scheelite-type zirconium germanate, point defect B_Ge, 1 in every 8 substituted by HSE06 -> calculated widest gap near the Fermi level 4.232 eV, calculated gap between filled and empty levels 0.498 eV, net spin moment of the cell 1 μB, largest spin moment on one atom 0.203 μB
AlGeTe3, neutral point defect V_Te in a sheet, simulation box of 40 atoms by LDA -> calculated widest gap near the Fermi level 1.107 eV, calculated gap between filled and empty levels 1.107 eV
triclinic AgCN4H4 [P-1], neutral point defect H_i, simulation box of 40 atoms by HSE06+D3(BJ) -> calculated widest gap near the Fermi level 2.485 eV, calculated gap between filled and empty levels 2.485 eV, net spin moment of the cell 1 μB
BeHg3Te4 [Amm2], Br substituting for Te (next to 1 Be and 3 Hg), 1 in 16 by HSE06 -> calculated widest gap near the Fermi level 0.578 eV, calculated gap between filled and empty levels 0.000 eV
KBiSe2 [R3m], neutral Se vacancy (site 1 of 2), 28-atom cell by HSE06 -> calculated widest gap near the Fermi level 1.267 eV, calculated gap between filled and empty levels 1.267 eV [lab value: undoped KBiSe2 (R-3m): band gap = 1.09 eV (powder, diffuse reflectance)]
orthorhombic gallium vanadate [Cmcm], point defect Ti_V, 1 in every 6 substituted by HSE06 -> calculated widest gap near the Fermi level 3.811 eV, calculated gap between filled and empty levels 0.463 eV, net spin moment of the cell 1 μB, largest spin moment on one atom 0.389 μB
In5As3S3 [Pm], Zn substituting for In (next to 4 As), 1 in 15 by TPSSh -> calculated widest gap near the Fermi level 0.704 eV, calculated gap between filled and empty levels 0.000 eV
NaBaGaF6 [P312] by HSE06 -> calculated widest gap near the Fermi level 8.432 eV, calculated gap between filled and empty levels 8.432 eV
zinc metagermanate ilmenite, point defect Co_Zn, 12.5% Co doping by HSE06 -> calculated widest gap near the Fermi level 3.639 eV, calculated gap between filled and empty levels 3.639 eV, net spin moment of the cell 3 μB, largest spin moment on one atom 2.678 μB
monoclinic SrZnC2N4 [P21/m], neutral point defect C_Zn, simulation box of 32 atoms by LDA -> calculated widest gap near the Fermi level 1.881 eV, calculated gap between filled and empty levels 1.881 eV
Mg2Cd4SeTe5 [Pmm2], Au substituting for Mg (site 2 of 2), 1 in 4 by AM05 -> calculated widest gap near the Fermi level 0.650 eV, calculated gap between filled and empty levels 0.000 eV
rhombohedral In6NP4As [R3] by HSE06 -> calculated widest gap near the Fermi level 0.472 eV, calculated gap between filled and empty levels 0.472 eV
WO3 [Pm-3m] by DD-PBE0 -> calculated widest gap near the Fermi level 1.463 eV, calculated gap between filled and empty levels 1.463 eV [lab value: WO3 (γ, monoclinic I): band gap = 2.6 eV (298 K)]
tetragonal ordered Ga0.8Al0.2Sb [I-4] by HSE06 -> calculated widest gap near the Fermi level 1.032 eV, calculated gap between filled and empty levels 1.032 eV [lab value: Ga0.8Al0.2Sb (alloy, F-43m): band gap = 0.94 eV (300 K, cast ingot, p-type 8.6e17 to 2.8e18 cm-3, optical)]
tetragonal beryllium selenide [P4/nmm] by HSE06+D3(BJ) -> calculated widest gap near the Fermi level 3.487 eV, calculated gap between filled and empty levels 3.487 eV [lab value: BeSe (adamantine, F-43m): band gap = 4.3 eV (300 K)]
CaAl2Se4 [Cccm], neutral Al-on-Se antisite (site 2 of 2), 28-atom cell by r2SCAN+D3(BJ) -> calculated widest gap near the Fermi level 1.233 eV, calculated gap between filled and empty levels 1.046 eV